Calculated properties

crystal, symmetry, system, lab value, theory, remark, result
RaTiO3, No. 28, -, -, r²SCANh, -, theoretical band-gap energy 4.9 eV
Ba2FeIF6, No. 123, -, -, "r²SCAN with spin-orbit coupling, self-consistent", -, "magnetic anisotropy constant K (r²SCAN, self-consistent) -2.62 MJ/m³; self-consistent r2SCAN magnetic anisotropy energy per magnetic atom -4.645 meV"
YIr2B2C, No. 139, -, -, r2SCAN, -, formation energy from the elements -0.6 eV/atom
PbAlO3, No. 146, -, -, r2SCAN, -, formation energy from the elements -2.1 eV/atom
PaOF3, No. 65, -, -, r²SCAN+rVV10, -, cell volume per atom 19 Å^3/atom
TlAgCdSe2, No. 62, -, -, r²SCAN+rVV10, -, magnetization M 0.0 Bohr magnetons per atom
K2NiI2Br2, No. 139, -, -, "r²SCAN linear response, mean field", -, mean-field Néel temperature T_N from linear-response theory 542 K
CsMoF4, No. 123, -, -, r²SCAN+U, -, mass density 4.37 g cm⁻³; energy above the convex hull of competing phases 17 meV atom⁻¹
HoAu3, No. 59, -, -, PBE, 4f moments left out, magnetization M 0.0 Bohr magnetons per atom
AuAlTe2, No. 72, -, -, an optimally tuned hybrid (PBE-based), -, tuned short-range exact-exchange admixture 32.2 %; spread of the Wannier function used for tuning 3.45 Å²
La2InSn2, No. 127, temperature: 1200, -, "PET-MAD, by classical dynamics", -, mean linear thermal expansion coefficient from 300 to 1200 K by molecular dynamics with a universal interatomic potential 16.1 ×10⁻⁶ K⁻¹
FePO4, No. 7, -, FePO4 (phase not stated): density 3.04 g/cm³, r²SCAN+U, -, mass density 2.58 g cm⁻³; energy above the convex hull of competing phases 28 meV atom⁻¹
LiCo3Si2, No. 164, -, -, r2SCAN, -, cell volume per atom 10 Å^3/atom
Na3NbSe4, No. 215, -, -, HSE06, -, magnetization M 0.0 Bohr magnetons per atom
LiCeMgHg, F-43m, -, -, r2SCAN, -, cell volume per atom 24 Å^3/atom
CoO, No. 194, -, -, a study of an altermagnet's splitting in HSE06 (with r²SCAN+U's k-mesh correction), from a coarse k-mesh, average altermagnetic splitting ⟨ΔE⟩ from HSE06 0.068 eV
MnSnAs2, I-42d, -, -, a study of an altermagnet's splitting in HSE06 (with r²SCAN's k-mesh correction), -, average altermagnetic splitting ⟨ΔE⟩ from HSE06 0.029 eV
Fe3Pb, No. 221, -, -, r2SCAN, -, maximum on-site magnetic moment 2.88 Bohr magnetons; magnetization 1.60 T; magnitude of the spin polarization at the Fermi level 28 %; magnetic energy difference ΔE = E_other − EFM (lowest-energy other order) 152 meV per magnetic atom
NbO2F, No. 152, -, -, r2SCAN, -, magnetization M 0.0 Bohr magnetons per atom
antiperovskite Mn3HgN, No. 221, -, -, r2SCAN, -, formation energy from the elements -0.3 eV/atom
hexagonal BaTiO3, -, -, "volume 13.21 Å³/atom (296 K, diffraction)", r2SCAN, -, cell volume per atom 13 Å^3/atom
CaZrF6, No. 11, -, -, r2SCAN, -, formation energy from the elements -4.1 eV/atom
MoCoSi, No. 62, -, -, r2SCAN, -, bulk modulus B 250 GPa
LiCu2TaTe4, P-42m, -, -, r²SCAN+rVV10, -, formation energy from the elements -0.4 eV/atom